compound, symmetry, system, method, remark, result, measured
GaCuAsCl, I2_12_12_1, "biaxial ε∥ = -0.8%, (100) plane", HSE06, -, computed minimum direct energy gap 1.413 eV, -
Zn6S5Te, P3m1, -, PET-OMat-S (machine-learned potential), -, wavenumber of the lowest-lying optical phonon at the Brillouin zone centre (negative if imaginary) 32.70 cm⁻¹, -
ordered Cd0.4Zn0.6S0.8Se0.2, R3m, -, PET-OMat-S (machine-learned potential), -, modulus of rigidity (Hill average) 22.62 GPa; isotropic Young's modulus in the Voigt–Reuss–Hill (VRH) scheme 60.05 GPa; elastic stiffness constant C11 87.20 GPa; elastic stiffness constant C12 41.93 GPa; elastic stiffness constant C13 37.65 GPa; elastic stiffness constant C33 114.9 GPa, -
InLiO2, P4/nmm, "biaxial ε∥ = -1.5%, (001) plane", PBE+D3(BJ), -, lattice parameter along the a axis 3.274 angstrom; cell length c 8.451 angstrom; mass per unit volume 5.637 g/cc; mean nearest-neighbour distance 1.985 angstrom; shortest In nearest-neighbour distance 1.975 angstrom; longest In–X distance (X = first-shell neighbor) 2.353 angstrom, -
ordered In0.4Al0.6P0.4As0.6, R3m, at 2 GPa, r²SCAN, -, cell volume per atom 23.4 A^3/atom, -
MnSe, P6_3/mmc, with the lattice vectors of NiSe, PBEsol, -, mean nearest-neighbour distance 2.463 angstrom; avg. NN distance at the Mn site (8 neighbors) 2.485 angstrom, -
NiPtFeMn, Pmmm, -, LDA, -, density of states N(E) averaged over approximately EF ± 0.4 eV 1.122 states/eV per atom; largest atomic spin magnetic moment 2.682 μB, -
α-quartz SiO2, -, uniaxial [1-100] strain of +3%, r²SCAN, without LO-TO splitting, highest optical phonon frequency at Γ 1167 cm⁻¹, "unstrained SiO2 (P3221): highest zone-centre phonon = 1157 cm⁻¹ (1.5 K, infrared reflectivity fit)"
CO2, P6_222, -, mBJ, -, computed energy band gap 7.89 eV, -
D8m Mo5Si3, -, "biaxial ε∥ = +1.5%, (110) plane", r²SCAN, -, density of states N(E) averaged over approximately EF ± 0.4 eV 0.603 states/eV per atom, -
zinc-blende BeS, -, uniaxial [001] strain of -2%, GW (G₀W₀@LDA), -, computed minimum direct energy gap 7.172 eV, -
ScAlO3, Pm-3m, -, r²SCAN+rVV10, -, cell volume per atom 9.4 A^3/atom, ScAlO3 (Pnma): volume = 9.30 Å³/atom (diffraction)
Sn2CdO3, P4/nmm, on the lattice of Sn2ZnO3, rev-vdW-DF2, -, mean nearest-neighbour distance 2.207 angstrom; avg. NN distance at the Cd site (4 neighbors) 2.160 angstrom, -
hexagonal CrSi2, -, uniaxial [0001] strain of -2.4%, rSCAN, -, "harmonic average of the effective mass of holes over crystal directions 1.148 m₀; E_strained − E_unstrained 8.936 meV per atom; uniaxial stress (+ tensile, − compressive) -10.23 GPa", "unstrained CrSi2 (C40, P6222): hole mass = 5 m_e (density-of-states, approximate)"
SnCu, P6/mmm, "biaxial ε∥ = +2.4%, (0001) plane", PBEsol, -, strain perpendicular to the (0001) plane -3.591 %, -
ReWTa, Amm2, -, MACE-MPA-0 (machine-learned potential), -, wavenumber of the lowest-lying optical phonon at the Brillouin zone centre (negative if imaginary) 85.97 cm⁻¹, -